compound  symmetry  system  method  remark  result  experiment
ZnTe  P6422  Sn substituting for Te, 1 in 12  r²SCAN  -  calculated widest gap near the Fermi level 0.575 eV; calculated gap between filled and empty levels 0.000 eV  undoped ZnTe (F-43m): band gap = 2.2 eV (approximate)
GeBi₄Te₇  P3̄m1, no. 164  Br(Te) defect (site 3 of 4), site fraction 1/21  r2SCAN+rVV10  -  calculated widest gap near the Fermi level 0.635 eV; calculated gap between filled and empty levels 0.000 eV  undoped GeBi4Te7 (P-3m1): band gap = 0.21 eV (powder, temperature dependence of resistivity in the intrinsic region)
rhombohedral aluminum carbide  -  -  HSE03  -  calculated widest gap near the Fermi level 1.960 eV; calculated gap between filled and empty levels 1.960 eV  band gap = 3.0 eV (approximate value)
calcium fluoride  Pnma, no. 62  Ce(Ca) defect, site fraction 1/8  RS-DDH  doubtful: the step to a band edge, which was taken from another method's bands, may not hold here  calculated widest gap near the Fermi level 8.031 eV  undoped CaF2 (Fm-3m): band gap = 12.5 eV
TlYSeTe  P6̄m2, no. 187  -  TASK  -  calculated widest gap near the Fermi level 2.132 eV; calculated gap between filled and empty levels 2.132 eV  -
Zn4SSeTe2  R3m  Br substituting for Se (site 2 of 2), 1 in 6  r²SCAN  doubtful  calculated widest gap near the Fermi level 0.780 eV  -
half-Heusler IrHfSb  F4̄3m, no. 216  -  HISS  -  calculated widest gap near the Fermi level 1.852 eV; calculated gap between filled and empty levels 1.852 eV  -
Cd₃Pb₃S₅Se  P1, no. 1  Vac(Cd)⁰ defect (site 2 of 3), calculated in a cell of 24 atoms  DD-RSH-CAM  -  calculated widest gap near the Fermi level 1.116 eV  -